First-principles data

[PET-OMat-S (machine-learned potential)] GaVCGe in R3m: bulk modulus B0 = 98 GPa
[DFT-PBE] GeSn3 in P-4m2, No. 115: bulk modulus B0 = 40 GPa
[SevenNet-l3i5 (machine-learned potential)] Ta3Mo3C4Si2 in P-3m1, No. 164: bulk modulus B0 = 200 GPa
[SevenNet-0 (machine-learned potential)] LiMg2Co3O8 in R3m, No. 160: bulk modulus B0 = 92 GPa
[SevenNet-0 (machine-learned potential)] AlScSi2O7 in C2, No. 5: bulk modulus B0 = 163 GPa
[r²SCAN+D3(BJ)-ATM] hexagonal gallium telluride: bulk modulus B0 = 24 GPa; vs expt.: GaTe (C2/m): bulk modulus = 30 GPa (lattice constants under pressure)
[PET-OMat-S (machine-learned potential)] Li2ZnTiO4 in P-6m2, No. 187: bulk modulus B0 = 113 GPa
[DFT-PBEsol] Cu in Fm-3m: bulk modulus B0 = 166 GPa; vs expt.: bulk modulus = 140 GPa (cold-drawn)
[AM05] rock-salt tantalum carbide: bulk modulus B0 = 349 GPa; vs expt.: bulk modulus = 330 GPa (298 K, isothermal)
[rigid-ion Morse (force field)] TiSiO4 in P2: bulk modulus B0 = 19 GPa
[DFT-PBEsol] TiNbC2 in P4/mmm, No. 123: bulk modulus B0 = 296 GPa
[SevenNet-l3i5 (machine-learned potential)] ScSi2TaO8 in I-4m2, No. 119: bulk modulus B0 = 230 GPa
[DFT-PBE] Nb3TaN4 in Pm-3m, No. 221: bulk modulus B0 = 316 GPa
[PBE+D3(BJ)] Mg2AsCl in R3m, No. 160: bulk modulus B0 = 27 GPa
[DFT (r2SCAN)] rock-salt HfN in Fm-3m: bulk modulus B0 = 284 GPa; vs expt.: bulk modulus = 260 GPa
[DFT-PBE] HfTaC2 in P4/mmm: bulk modulus B0 = 283 GPa